Simulation summary

NbMoS4, sheet by r2SCAN meta-GGA -> WF 6.19 eV
Pt2Ni2Ga3Al3 [Pm] by DFT (PBE) -> softest optical mode frequency at q = 0 (negative if unstable) 72.49 1/cm
GeO4Si [Pmn2_1, no. 31], +2.4% biaxial strain parallel to (001) by DFT (PBE) -> directionally averaged hole effective mass (harmonic mean) 1.479 m0
MoO8Ta2V [Cm, no. 8], +1% biaxial strain parallel to (001) by DFT (PBE) -> mean atomic volume 13.3 Å³/atom
FeLiO8S2 [C2/m, no. 12], +1.5% biaxial strain parallel to (100) by DFT (PBE) -> net magnetic moment μ 0.42 Bohr magnetons per atom
CoNi4Si10 [R-3m], at 3 GPa by DFT (PBEsol) -> volumetric strain -1.713 %
Cs3H4Na [Pmmm, no. 47] by r2SCAN meta-GGA (remark: doubtful) -> directionally averaged hole effective mass (harmonic mean) 0.668 m0
alpha-GeTe, +3% biaxial strain parallel to (0001) by DFT (PBE) -> mean atomic volume 28.8 Å³/atom [experimental value: unstrained GeTe (Fm-3m): volume 26.81 Å³/atom (diffraction)]
Pb2CuTeO6 [I4/m], +2% biaxial strain in the (001) plane, other dimensions held by DFT (PBEsol) -> maximum local spin moment 0.581 μ_B, strain energy Es 10.27 meV/atom, average in-plane stress (tensile positive) 6.042 GPa
Pd [Fm-3m] by DFT (PBEsol) -> mean atomic volume 14.6 Å³/atom [experimental value: volume 14.71 Å³/atom (diffraction)]
Ge3Si5 [P-43m, no. 215], at a pressure of 1 GPa by GFN1-xTB (tight binding) -> mean atomic volume 22.6 Å³/atom
rock-salt AgF [Fm-3m] by WC+SOC -> DOS(EF) 0.260 states/eV per atom, mean Fermi speed 1.385 10⁵ m/s
Ge2HfO8Zr [I-4m2, no. 119] by DFT-LDA (remark: doubtful: it includes the strain energy of another functional's geometry) -> E_form -2.95 eV/atom
Co2Ge2Y [I4/mmm, no. 139] by DFT (PBEsol) -> DOS within ~0.2 eV of EF 0.640 states/eV per atom, polarization-averaged intraband plasma energy 3.852 eV, free-carrier plasma energy in the ab plane 3.223 eV, Drude ħω_p (c-axis component) 4.871 eV, direction-averaged ρλ 13.89 10⁻¹⁶ Ω m², ρ0λ within the basal plane 17.14 10⁻¹⁶ Ω m²
beta-Ge2Mo by DFT (PBE) -> theoretical bandgap energy 0.00 eV [experimental value: Ge2Mo (phase not stated): band gap 0 eV (metallic, no gap)]
As2Ga3P [Imm2, no. 44] by PET-OMat-S (machine-learned potential) (remark: without LO-TO splitting) -> top zone-centre optical mode 339 1/cm
ReMoO6 [P4mm] by DFT (PBE) (remark: doubtful) -> DOS within ~0.4 eV of EF 0.161 states/eV per atom
GaIn4P5 [R3m, no. 160] by WC (remark: doubtful: it includes the strain energy of another functional's geometry) -> E_form -0.21 eV/atom
GeO2 [P4_2/nmc, no. 137] by HSE06 hybrid DFT -> theoretical bandgap energy 3.91 eV [experimental value: GeO2 (rutile, P42/mnm): band gap 4.68 eV (10 K, optical absorption)]
Ga6AlP3As4 [R3m], +1% biaxial strain in the (0001) plane by GFN1-xTB (tight binding) -> mean atomic volume 23.3 Å³/atom
Cs2S3 [Cmc21], +2% biaxial strain in the (010) plane by DFT-LDA -> strain energy Es 1.502 meV/atom, average in-plane stress (tensile positive) 0.378 GPa
Br2HLiMg [P2/m, no. 10] by PBEsol0 -> theoretical minimum direct band gap 5.925 eV
CHf7N6 [R-3m, no. 166], -2% biaxial strain parallel to (0001) by vdW-DF -> DOS within ~0.4 eV of EF 0.269 states/eV per atom
As2Cl2FeNb [P-6m2, no. 187], spin-unpolarized by DFT (PBEsol) (remark: doubtful: it includes the strain energy of another functional's geometry) -> relative energy vs. the run started from ferromagnetic order 0.45 meV per Fe atom